Simulation summary

DFT (PBEsol) gives BaCdBO3F [P-6] a static εr of 22.

r2SCAN meta-GGA predicts that KSbF6 [R-3] (remark: doubtful: two programs disagree under PBEsol) has a static εr of 6.

SCAN gives Cu2GaBTe3Se [P1] (remark: doubtful: it includes the strain energy of another functional's geometry) an E_form of -0.1 eV/atom.

DFT (PBEsol) predicts that Al2In2N2PAs [Pmm2] ((100) in-plane biaxial strain of +2%, no out-of-plane cell relaxation) has a lowest optical phonon frequency at Γ (imaginary shown as negative) of 81.19 cm^-1.

r2SCAN meta-GGA gives Sc4As3S [Cmmm] (remark: without LO-TO splitting) an ω_max(Γ) of 288 cm^-1.

r2SCAN+SOC predicts that CsAgAsCl6 [C2] (remark: doubtful: the average over energy may be far from the value at the Fermi level itself, and can even change the other way) has a density of electronic states g(E) within roughly 0.2 eV on either side of the Fermi level of 0.579 states/eV per atom.

r2SCAN meta-GGA gives C54 TiSi2 ((100) in-plane biaxial strain of +1.6%, no out-of-plane cell relaxation) a density of electronic states g(E) within roughly 0.2 eV on either side of the Fermi level of 0.359 states/eV per atom, a direction-averaged ωp of 5.227 eV, a ⟨ρλ⟩ (orientational average) of 12.23 10⁻¹⁶ Ω m², a strain energy of 8.746 meV atom⁻¹ and a ⟨σ∥⟩ (tension positive) of 5.931 GPa. As measured, unstrained TiSi2 (Fddd) has a plasma energy of 4.2 eV (optical).

SCAN+rVV10 predicts that Al3InS6 [Cm] has a volume of 25 A^3/atom.

DFT (PBEsol) predicts that RbPBr6 [C2/m] (-1.5% equibiaxial strain in (001)) has a volume of 33 A^3/atom.

HSE06 hybrid DFT gives Sr2Au3Ga [Pmm2] a volume of 26 A^3/atom.

r2SCAN meta-GGA predicts that SrSnNb2O8 [C2/m] (remark: doubtful) has a mh* (harmonic average over directions) of 1.700 m_e.

r2SCAN meta-GGA gives Ta3TiCN3 [P4mm] a density of electronic states g(E) within roughly 0.2 eV on either side of the Fermi level of 0.389 states/eV per atom.

r2SCAN meta-GGA gives V5Ni [Cmmm] (at 4.5 GPa) a density of electronic states g(E) within roughly 0.2 eV on either side of the Fermi level of 1.144 states/eV per atom.

MS2 gives Ir2InGe [P4/mmm] a calculated Eg of 0.0 eV.

DFT (PBEsol) gives KLi2P [Fm-3m] a lowest optical phonon frequency at Γ (imaginary shown as negative) of 165.0 cm^-1, a mean electronic dielectric constant ε∞ of 6.714, a mean long-wavelength refractive index of 2.591 and a birefringence (ne − no) of 0.000.

HSE06 hybrid DFT predicts that InSbSe2 [R-3m] has a calculated Eg of 0.0 eV.

MACE-MPA-0 (machine-learned potential) gives MgZn6Se5Te2 [R3m] a lowest optical phonon frequency at Γ (imaginary shown as negative) of 22.11 cm^-1.

r2SCAN meta-GGA predicts that Zn4TeS3 [P63mc] has an E_form of -0.8 eV/atom.

DFT (PBEsol) gives InGaAl3P5 [Imm2] (-1% equibiaxial strain in (001)) a lowest optical phonon frequency at Γ (imaginary shown as negative) of 62.50 cm^-1, a mean electronic dielectric constant ε∞ of 9.216 and a mean long-wavelength refractive index of 3.036.

DFT (PBEsol) predicts that InGa3PAs3 [R3m] (+3% strain applied along the [1-100] axis) (remark: without LO-TO splitting) has an ω_max(Γ) of 323 cm^-1.

DFT-LDA predicts that LaVO4 [I41/a] has a calculated Eg of 3.0 eV. When LaVO4 (monoclinic monazite, P21/c) is measured, the band gap is 3.4 eV (powder, 300 K, diffuse reflectance).

MACE-MPA-0 (machine-learned potential) gives Pd5Pb [R32] (remark: without LO-TO splitting) an ω_max(Γ) of 171 cm^-1.

r2SCAN meta-GGA predicts that TaRuIrAl [Pmmm] has an E_form of -0.7 eV/atom.

optB86b-vdW gives Ca2Au2PBi [P3m1] (at 4 GPa) a density of electronic states g(E) within roughly 0.2 eV on either side of the Fermi level of 0.104 states/eV per atom.

DFT (PBEsol) predicts that HfNi2Si2 [I4/mmm] has a ρλ figure of merit for c-axis transport of 7.138 10⁻¹⁶ Ω m².

r2SCAN meta-GGA predicts that In2LuAlSe2S4 [P1] has a volume of 22 A^3/atom.

DFT (PBEsol) gives HfIn2Sn [I-4m2] a density of electronic states g(E) within roughly 0.2 eV on either side of the Fermi level of 0.374 states/eV per atom, an average Fermi velocity of 5.799 10⁵ m/s, a Voigt–Reuss–Hill shear modulus of 34.55 GPa, a VRH Young's modulus of 91.26 GPa, a stiffness matrix element C11 of 118.0 GPa and a stiffness matrix element C12 of 79.45 GPa.

r2SCAN meta-GGA predicts that cubic antiperovskite Mn3CuN (remark: not the ground state; without LO-TO splitting) has an ω_max(Γ) of 661 cm^-1.

DFT (PBEsol) predicts that Fe5NiGa2 [I4/mmm] (remark: doubtful: the cell and its end members may not have kept one structure) has a mixing energy relative to Fe3Ga and Ni3Ga in the Pm-3m structure of 12.40 meV atom⁻¹.

Stillinger-Weber (force field) predicts that CdZn3Te2S2 [Amm2] has a bulk modulus K of 77 GPa.

r2SCAN meta-GGA predicts that beta-Si3N4 (-1.5% strain applied along the [11-20] axis) has a lowest optical phonon frequency at Γ (imaginary shown as negative) of 179.4 cm^-1, a mean electronic dielectric constant ε∞ of 4.000 and a mean long-wavelength refractive index of 2.000. In experiments on Si3N4 (β, P63/m), the refractive index is 2.05 (at 589 nm, least principal value, depends strongly on additives or impurities). In experiments on unstrained Si3N4 (P63/m), the electronic permittivity is 4.

SG4 gives La4Al4SeS [C2/m] an E_form of -1.1 eV/atom.